When ordered In0.25Al0.75P [Amm2] (in the unit cell of InAl3As4) is calculated with PBE, the mean NN distance is 2.495 Å and the mean distance between the phosphorus site and the 4 closest atoms is 2.531 Å.
We ran r2SCAN on MoAlB MAB phase (10 GPa) and found that its unit cell dimension a is 3.163 Å, its cell parameter along the b axis is 13.76 Å, its cell length c is 3.062 Å, its mass density is 6.667 g/cm³, its mean NN distance is 2.135 Å and its shortest Al nearest-neighbour distance is 2.275 Å. As measured, MoAlB (Cmcm) has a = 3.199, b = 13.922, c = 3.094 Å (single crystal, 293 K, single-crystal diffraction, on the paper's own axes). As measured, MoAlB (Cmcm) at ambient pressure has a density of 6.373 g/cm³.
We ran rigid-ion Morse (force field) on ZnSnO3 [C2/m] (-3% uniaxial strain along [001]) and found that its energy relative to the unstrained structure is 4.092 meV atom⁻¹ and its uniaxial stress (+ tensile, − compressive) is -3.501 GPa.
We ran PBEsol on ZrNi [P4/nmm] (7.5 GPa) and found that its density of states within about 0.2 eV of the Fermi energy is 0.982 states/eV per atom and its mean magnitude of the group velocity on the Fermi surface is 3.055 10⁵ m/s.
When MgCu2O3 [Cmc2_1] is calculated with PBE, the volume is 12.0 Å3/atom. Measurements on MgCu2O3 (Pmmn) find a volume of 9.94 Å³/atom (diffraction).
We ran r2SCAN on a sheet of MnFeP2Se6 (on the lattice of MnFeP2S6) and found that its largest local magnetic moment (spin contribution) is 4.219 μ_B.
When ZnCd3S4 [Cm] (P1 order with 46% unlike pairs) is calculated with Stillinger-Weber (force field), the total energy with respect to the Cm-ordered phase is -2.995 meV atom⁻¹.
When AgFeGa4Se8 [C2] (under +6.75% shear between [010] and [100]) is calculated with PET-OMat-S (machine-learned potential), the energy relative to the unstrained structure is 8.466 meV atom⁻¹ and the shearing stress is 1.575 GPa.
We ran r2SCAN on SrAl2Se4 [Cccm] and found that its mass density is 4.003 g/cm³, its mean NN distance is 2.514 Å, its unit cell dimension a is 6.216 Å, its cell parameter along the b axis is 11.04 Å, its cell length c is 11.07 Å and its mean distance between the aluminum site and the 4 closest atoms is 2.400 Å. Experimentally, it has a = 6.27 Å (crystal structure determination, on the paper's own axes).
We ran LDA on nickel dibromide [P-3m1] (initially octahedrally coordinated, 1T) and found that its largest local magnetic moment (spin contribution) is 1.343 μ_B. In experiments on NiBr2 (R-3m), the ordered moment is 2 μB (for Ni).
When hafnium mononitride [F-43m] (+1.2% isotropic strain within the (001) plane) is calculated with PET-MAD-S 1.6 (machine-learned potential), the energy relative to the unstrained structure is 3.263 meV atom⁻¹ and the mean biaxial stress (tension positive) is 2.908 GPa.
When Pt6Ge2Si [P-6] is calculated with AM05 (remark: doubtful: it includes the strain energy of another functional's geometry), the formation energy per atom is -0.48 eV/atom.
We ran PET-OMat-S (machine-learned potential) on L12 Pt3Ag [Pm-3m] (+1.5% (110) biaxial strain, out-of-plane dimension fixed) and found that its lowest zone-center optical phonon frequency (negative if imaginary) is 101.3 cm^-1.
When ordered Sn0.75Si0.25O2 [R-3] (+2.4% isotropic strain within the (0001) plane) is calculated with PBEsol (remark: doubtful), the ε(0) is 26.8.
We ran r2SCAN on MgPbAl4O8 [F-43m] (remark: doubtful) and found that its direction-averaged hole mass mh (harmonic mean) is 1.727 m₀.
When a freestanding sheet of Bi2Te2Se is calculated with HSE06@PBE, the calculated energy band gap is 1.48 eV.
When ordered PtGe0.375Si0.625 [Pm] (-1% [100] uniaxial strain) is calculated with r2SCAN, the density of states within about 0.4 eV of the Fermi energy is 0.260 states/eV per atom, the energy relative to the unstrained structure is 0.883 meV atom⁻¹ and the uniaxial stress (+ tensile, − compressive) is -1.935 GPa.
We ran PBEsol on Co5Cu [P-62m] (+1.2% [1-100] uniaxial strain) and found that its unit cell dimension a is 4.297 Å, its cell length c is 3.992 Å, its mass density is 9.397 g/cm³, its mean NN distance is 2.450 Å, its shortest Cu nearest-neighbour distance is 2.460 Å and its maximum first-shell Cu–neighbour separation r_max is 2.490 Å.
We ran rSCAN on HfNbSiGe [Pmmm] and found that its density of states within about 0.2 eV of the Fermi energy is 0.467 states/eV per atom.
We ran PBE on Sn2SbNbO6 [Amm2] and found that its calculated minimum direct band gap is 1.333 eV.
When beta-molybdenum digermanide [I4/mmm] (+1% isotropic strain within the (001) plane) is calculated with PBE, the εzz (z normal to the (001) plane) is -0.461 %.
We ran PBE on GeSn2N4 [Pm] and found that its volume is 15.4 Å3/atom.
When SrC2N2S2 [C2/c] (-2% isotropic strain within the (001) plane) is calculated with HSE06@PBE, the calculated energy band gap is 4.99 eV.
When a freestanding sheet of SnCuO2 is calculated with PET-MAD-S 1.6 (machine-learned potential) (remark: without LO-TO splitting), the highest optical phonon frequency at Γ is 575 cm^-1.
When In2AlP2As [Imm2] (-3% [010] uniaxial strain) is calculated with GW (G₀W₀@PBE), the calculated minimum direct band gap is 1.653 eV.
We ran PW91 on ilmenite CdTiO3 [R-3] (+2% biaxial strain in the (0001) plane) and found that its calculated minimum direct band gap is 3.110 eV. Measurements on CdTiO3 (R-3) find a band gap of 3.98 eV (film, 125.07 nm, UV-Vis transmission).
We ran LDA on NaAgO [I4/mmm] (I-4m2 before relaxation) and found that its calculated energy band gap is 1.20 eV.
When alpha-SnSe [Pnma] (+1.5% uniaxial strain along [100], other dimensions held) is calculated with rev-vdW-DF2 (remark: doubtful: the k-points may have missed a band edge, or a crossing of bands), the calculated minimum direct band gap is 0.868 eV. In the lab, unstrained SnSe (orthorhombic layered Pmcn, Pnma) shows a smallest direct gap of 1.05 eV (300 K, polarised white-light reflection/transmission).
When VHfCN [R3m] is calculated with PBEsol, the density of states within about 0.2 eV of the Fermi energy is 0.440 states/eV per atom and the mean magnitude of the group velocity on the Fermi surface is 4.099 10⁵ m/s.
We ran r2SCAN on YLaAl2O6 [P-3m1] and found that its volume is 12.6 Å3/atom.
We ran optB88-vdW on ZrMoS4 [P2/m] (2 GPa) and found that its volume is 19.1 Å3/atom.
We ran Stillinger-Weber (force field) on CdZn3S2Se2 [P3m1] (-3.6% isotropic strain within the (0001) plane) and found that its energy relative to the unstrained structure is 25.20 meV atom⁻¹ and its mean biaxial stress (tension positive) is -5.321 GPa.